How well do first-principles methods describe C9H8O2S (P21)?

### Volume
| source | value | notes |
|---|---|---|
| expt. | 10.95 Å³/atom | 293 K, diffraction |
| r²SCAN+rVV10 | 10.02 Å³/atom | calculated |